Calculated properties

## lead indium telluride (PbIn4Te7) (Pmn21, no. 31)
r2SCAN+rVV10 results
cell volume per atom: 37.5 Å^3/atom

## Cd1 Ga1 Sb1 Te1 (R3m, no. 160)
HSE results
cell volume per atom: 31.9 Å^3/atom

## raspite (PbWO4) (P21/c)
r2SCAN+rVV10 results
cell volume per atom: 14.8 Å^3/atom
observed: volume = 14.89 Å³/atom (diffraction)

## Cr1 O48 Si23 (P1, no. 1)
r²SCAN results
cell volume per atom: 23.5 Å^3/atom

## HgIn3 intermetallic (P63/mmc, no. 194)
r2SCAN+rVV10 results
cell volume per atom: 25.3 Å^3/atom

## Ni2 O4 Si1 (Fd-3m, no. 227)
HSE results
cell volume per atom: 9.3 Å^3/atom
observed: volume = 9.30 Å³/atom (296 K, diffraction)

## barium platinum oxide (BaPt2O6) (P-31m, no. 162)
r²SCAN results
cell volume per atom: 15.3 Å^3/atom

## Cs1 Ge26 Te27 (Fm-3m, no. 225), spin-paired calculation
HSEsol results
cell volume per atom: 26.4 Å^3/atom